GeRb₂Te₄Zn in I4̄2m, no. 121 | DD-r²SCANH with spin-orbit coupling | DD-r2SCANH minimum direct gap minus fundamental gap: 0.58 eV
GaLiMg₆O₈ (311) surface in Fm3̄m, no. 225 | r²SCAN (remark: may be polar) | E_surf: 2.13 J m-2
O₄Y₂ in C2/m, no. 12, compare: mixture | RPBE | RPBE equilibrium volume: 13.50 A^3/atom | formation energy computed using the RPBE functional: -2.781 eV/atom; vs measured: O4Y2 (P21/c): volume 17.16 Å³/atom (diffraction)
TlDy6S4 in C2/m, (131) surface | r²SCAN | E_ad (intact NH₃, r2SCAN): -0.97 eV
Ca₇MgO₁₆ in P1, no. 1 | r²SCAN0 | magnetization M: 0.00 μB/atom
Cd₂NiO₆Te (010) surface in P2₁/c, no. 14 | r²SCAN+rVV10 | ionisation potential from a semi-local functional: 7.13 eV | electron affinity χ from a semilocal functional: 5.67 eV
AsPPt in P2₁3, no. 198 | a search for surface states (r²SCAN) | computed energy depth to which empty surface states extend into the bandgap: 0.38 eV | computed extent of occupied surface states into the band gap: 0.30 eV | computed part of the energy gap E_g taken up by surface states: 0.68 eV
Al₂C₃Cr₅ (011̄8) surface in R3̄m, no. 166 | r²SCAN | WF: 4.19 eV
Ni₅Ta in Cmmm, no. 65 | RPA on RPBE's orbitals, for r²SCAN+rVV10's lowest face | E_surf (RPA): 2.47 J m-2
osarsite (OsAsS) in P21/c, (100) surface | r²SCAN | E_surf: 1.52 J m-2
johachidolite (AlB₃CaO₇), element: O, face: (2 0 1) | r²SCAN | surface V_O formation energy: 5.99 eV
Lu8Y7CrO24 in P-3m1 | r²SCAN0 | computed band-gap energy: 5.58 eV
GePd₆Sr₂ in C2/m, no. 12 | revTPSS | ΔE_f: -0.52 eV/atom
O₆PdV₂ in C2/c, no. 15 | r²SCANh | computed band-gap energy: 1.68 eV
Sc2Co5B4 in Pbam | r²SCAN | volume per atom: 9.9 A^3/atom
Ta2Ge in I4/mcm | r²SCAN | mass density: 14.39 g/cm^3 | decomposition energy (negative if stable): 60 meV per atom | E_coh per atom: 6.88 eV/atom | D(E_F): 0.58 per eV per atom